{"formula": "CrB-type ScSi", "sg": "Cmcm", "xc": "rVV10", "average volume per atom [Å3/atom]": 18}
{"formula": "rhombohedral CuFeO2", "lab value": "formation enthalpy -127.3 kcal/mol (single crystal, 298 K)", "xc": "PBE+D3", "ΔEf [eV per atom]": -0.9}
{"formula": "Mg7Si4O14(OH)2", "sg": "C2", "xc": "vdW-DF3-opt2", "ΔEf [eV per atom]": -2.8}
{"formula": "CrF2", "sg": "P21/c", "lab value": "volume 12.96 Å³/atom (diffraction)", "xc": "AM05", "average volume per atom [Å3/atom]": 13}
{"formula": "C14 ScFe2", "sg": "P63/mmc", "lab value": "ScFe2 (Fd-3m): volume 14.53 Å³/atom (diffraction)", "xc": "PET-OMATPES (a learned potential that was trained on r²SCAN), at its own relaxed structure and not DFT's", "average volume per atom [Å3/atom]": 15}
{"formula": "LiCa3OsO6", "sg": "R-3c", "xc": "B3LYP", "theoretical lowest direct bandgap [eV]": 2.90}
{"formula": "AlSb", "lab value": "C44 41.5 GPa (single crystal, 298 K, adiabatic)", "xc": "vdW-DF3-opt2", "C33 [GPa]": 78.3, "C44 [GPa]": 37.6, "C66 [GPa]": 37.6}
{"formula": "Yb", "sg": "Fm-3m", "lab value": "Yb (P63/mmc): volume 41.63 Å³/atom (diffraction)", "xc": "revTPSS", "average volume per atom [Å3/atom]": 32}
{"formula": "CaMn2O4", "sg": "Pbcm", "xc": "HSEsol", "Debye temperature θD [K]": 632}
{"formula": "α-SrSiO3", "sg": "C2/c", "lab value": "a = 12.305, b = 7.129, c = 10.861 Å (single crystal, single-crystal diffraction, on the paper's own axes)", "xc": "PBEsol", "lattice parameter a [angstrom]": 12.312, "b-axis length [angstrom]": 7.130, "lattice parameter c [angstrom]": 10.850, "unit-cell angle β [deg]": 111.67}
{"formula": "chalcopyrite ZnSnP2", "sg": "I-42d", "xc": "r²SCAN, harmonic", "highest Γ-point phonon frequency including LO-TO splitting [cm⁻¹]": 360}
{"formula": "BaLa2In2Se7", "sg": "Pbam", "xc": "SCAN", "ΔEf [eV per atom]": -1.7}